[SevenNet-0+D3(BJ) (machine-learned potential)] Y4HfGe3O14 (R-3m): shear modulus (VRH average) = 91.52 GPa, Young's modulus E in the Hill approximation = 236.6 GPa, C11 = 312.6 GPa, C12 = 128.4 GPa, C13 = 140.9 GPa, C33 = 269.4 GPa
[DFT-PBEsol] Ag7Al (P-1, no. 2): near-Fermi-level density of states (DOS, window half-width ≈ 0.2 eV) = 0.272 states/eV per atom
[AM05] Co2PtNi3 (P3m1), -3.6% biaxial strain in the (0001) plane, other dimensions held: near-Fermi-level density of states (DOS, window half-width ≈ 0.2 eV) = 1.131 states/eV per atom, spin polarization near EF = -68.34 %, maximum local spin moment = 1.670 Bohr magnetons
[TM] B-tantalum pentoxide (C2/c, no. 15): computed bandgap = 3.30 eV [observed: Ta2O5 (Amm2): band gap = 4.0 eV (powder, diffuse reflectance)]
[DFT (LDA)] BaTiAs2O8 (P-3), +3% biaxial strain in the (0001) plane: computed Eg (direct) = 2.837 eV
[DFT-HSE06] monoclinic gallium(III) sulfide, +3.6% biaxial strain in the (001) plane: longest Ga–neighbour distance in the first coordination sphere = 2.362 Å, out-of-plane strain normal to (001) = -0.996 %
[HISS] CoPt3Ni2Si3 (Imm2, no. 44), +1% uniaxial strain along [001]: near-Fermi-level density of states (DOS, window half-width ≈ 0.2 eV) = 0.363 states/eV per atom
[DFT (LDA)] PbSbAsO6 (P312, no. 149): hole effective mass mh* harmonically averaged over directions = 0.626 mₑ
[r2SCAN0] Ge2ZnO3 (P21/m), on the lattice of Sn2ZnO3: computed bandgap = 3.30 eV
[DFT-PBEsol] Ba3SrPd4Te4 (C2, no. 5): computed Eg (direct) = 0.350 eV
[DFT-r2SCAN] CoRh4 (I4/m, no. 87), on the lattice of IrRh4: near-Fermi-level density of states (DOS, window half-width ≈ 0.2 eV) = 1.264 states/eV per atom, spin polarization near EF = -2.58 %, shear modulus (VRH average) = 101.2 GPa, Young's modulus E in the Hill approximation = 258.3 GPa, C11 = 287.4 GPa, C12 = 99.68 GPa
[HSE06+D3(BJ)] antimony selenobromide (P63mc, no. 186): computed bandgap = 1.38 eV [observed: SbSeBr (SbSI type, Pnma): band gap = 1.84 eV]
[DFT-PBEsol] MgMoN2 (P63/mmc), +3% shear strain between [11-20] and [0001]: E_onset (α = 10 μm⁻¹) = 2.134 eV, reflectivity at 589 nm = 39.87 %, real part of the complex refractive index at 589 nm = 4.386, optical constant k at λ = 589 nm = 0.409, real part of the complex refractive index at 193 nm = 2.486, optical constant k at λ = 193 nm = 2.063
[PET-OMAD-S (machine-learned potential)] SnGe3Te4 (Pmmm, no. 47) (remark: without LO-TO splitting): maximum zone-center phonon frequency (no LO-TO splitting) = 137 cm-1
[DFT-r2SCAN] Mg5Pd4Pt (P4/mmm, no. 123): atomic volume = 15.6 Å³/atom
[PET-OMat-S (machine-learned potential)] Ta2Mo4C3 (Cm): shear modulus (VRH average) = 122.7 GPa, Young's modulus E in the Hill approximation = 316.1 GPa, relative energy vs. the C2/m ordering with 50% heteroatomic pairs = 0.603 meV atom⁻¹, Poisson's ratio (Voigt–Reuss–Hill average) = 0.288, longitudinal sound velocity vl (polycrystalline) = 6.106 km s⁻¹, shear sound speed (polycrystalline) = 3.332 km s⁻¹
[MGGAC] Mn3FeAl4 (P4/mmm, no. 123), -3% uniaxial strain along [001]: net spin moment = 1.41 μ_B/atom
[PET-OMat-S (machine-learned potential)] Ta5Mn4Ni (P4/mmm, no. 123): bulk modulus = 225 GPa
[TM] Y2AuPt3 (P4mm, no. 99): formation energy = -0.79 eV atom⁻¹
[SOGGA11] rock-salt hafnium nitride (Fm-3m, no. 225): shear sound speed (polycrystalline) = 3.697 km s⁻¹, elastic Debye temperature θD = 539.1 K [observed: Debye temperature = 421 K (calorimetric)]
[rev-vdW-DF2] SnPt2MoS8 (P2/m, no. 10): near-Fermi-level density of states (DOS, window half-width ≈ 0.4 eV) = 0.319 states/eV per atom
[DFT-PBEsol] orthorhombic perovskite ScVO3: net spin moment = 0.40 μ_B/atom
[DFT-PBEsol] Ca4Ag3Ge (R-3m), at 3 GPa: near-Fermi-level density of states (DOS, window half-width ≈ 0.2 eV) = 0.412 states/eV per atom
[DFT-r2SCAN] LaCdPb (P63mc): density = 8.774 g cm⁻³, average nearest-neighbor distance = 3.124 Å, a-axis lattice constant = 5.129 Å, unit cell dimension c = 7.618 Å, average distance from the Cd site to its 10 nearest neighbors = 3.359 Å
[DFT-r2SCAN] V2MoO6 (P-31m, no. 162), on the lattice of Ta2MoO6: net spin moment = 0.44 μ_B/atom
[M05] TlAsP2S6 (P21, no. 4), on the lattice of TlSbP2S6: computed Eg (direct) = 3.769 eV
[SevenNet-0 (machine-learned potential)] Ga2AlPAs2 (Imm2, no. 44), -3% biaxial strain in the (010) plane: atomic volume = 21.9 Å³/atom
[DFT-PBEsol] Zr2WCo3AlGe2 (Pm, no. 6): average distance from the Zr site to its 15 nearest neighbors = 2.946 Å
[SCAN] Sc3CoPt2 (P4/mmm, no. 123), +1.5% biaxial strain in the (001) plane, other dimensions held (remark: doubtful): spin polarization near EF = 28.06 %, maximum local spin moment = 1.450 Bohr magnetons
[PET-OMat-S (machine-learned potential)] YAg4In (Cmmm, no. 65): bulk modulus = 74 GPa
[GFN1-xTB (tight binding)] rutile ruthenium dioxide, +1.5% shear strain between [110] and [001]: strain energy = 0.552 meV atom⁻¹, shear stress component = 1.091 GPa
[vdW-DF2] ZnIn2SnP4 (Fmm2, no. 42): computed bandgap = 0.51 eV